Simulation summary

PBEsol run on Co2AlCu [P4mm] finished: atomic volume = 11.4 Å³ per atom
r2SCAN run on Ru₇Pt [P6̄m2, #187] finished: crystallographic density Dx = 13.59 g/cm3, mean nearest-neighbor separation = 2.633 angstrom, a = 2.716 angstrom, cell parameter along the c axis = 17.26 angstrom, mean bond length between the Pt site and its 12 nearest neighbours = 2.744 angstrom
r2SCAN run on LuAgS₂ [I4₁md, #109], at 1.5 GPa finished: direction-averaged hole mass mh (harmonic mean) = 0.532 m₀
MACE-MPA-0 (machine-learned potential) run on BaAg₂SiS₃Se [P1, #1] finished: softest optical mode frequency at q = 0 (negative if unstable) = 36.97 cm-1
r2SCAN run on WNi₄Al [F4̄3m, #216], at the lattice parameters of WMn₄Al finished: density of states N(E) averaged over approximately EF ± 0.2 eV = 0.791 states/eV per atom, electron spin polarization in an energy window around EF = 39.04 %
PBEsol run on Zn₂BiI [P4/mmm, #123] finished: C44 = 20.30 GPa
SCAN+rVV10 run on LiGe2 [R-3m] finished: calculated band gap Eg = 0.00 eV
rev-vdW-DF2 run on PtPdGe₂ [Pmn2₁, #31], (001) biaxial strain, ε = +0.75% finished: density of states N(E) averaged over approximately EF ± 0.2 eV = 0.268 states/eV per atom
LDA run on rock-salt GaN, (110) biaxial strain, ε = +0.75% finished: atomic volume = 9.3 Å³ per atom [measured: unstrained GaN (P63mc): volume 11.52 Å³/atom (diffraction)]
PBEsol run on Ti₂TaMo [P4/mmm, #123] finished: density of states N(E) averaged over approximately EF ± 0.2 eV = 1.652 states/eV per atom, average band velocity magnitude at EF = 3.565 10⁵ m/s
HSE06 run on CdO [Pm-3m], at 12 GPa finished: calculated band gap Eg = 0.00 eV [measured: CdO (phase not stated) at ambient pressure: band gap 0.84 eV (indirect)]
LDA (VWN) run on 1T-VTe₂, spin-restricted finished: density of states N(E) averaged over approximately EF ± 0.4 eV = 0.831 states/eV per atom
HSE06 run on Cr2BiTe6 [P-31m], spins alternating (0001) planes finished: net magnetization = 0.00 Bohr magnetons per atom
HSE06 run on Y₄AuZn [P4/mmm, #123] finished: calculated band gap Eg = 0.00 eV
PBEsol run on HfRh₄In₂Si [P4/mmm, #123] finished: atomic volume = 15.4 Å³ per atom
Stillinger-Weber (force field) run on ZnS [P3m1, #156], (112̄0) biaxial strain, ε = -0.8% finished: atomic volume = 19.6 Å³ per atom [measured: unstrained ZnS (16-layer polytype, P63mc): volume 19.78 Å³/atom (diffraction)]